- Na<sub>2</sub>PtBr<sub>5</sub> (Cmcm, #63): r²SCAN+rVV10 first-neighbor distance r(Pt–Br) 2.44 Å, first-neighbor distance r(Na–Br) 2.82 Å
- NaSb<sub>3</sub>F<sub>10</sub> (P6<sub>3</sub>, #173): HSE calculated minimum direct band gap 6.35 eV, calculated E<sub>g</sub>^SOC 6.28 eV, calculated direct band gap with SOC 6.28 eV [experimental value: band gap = 5.0 eV]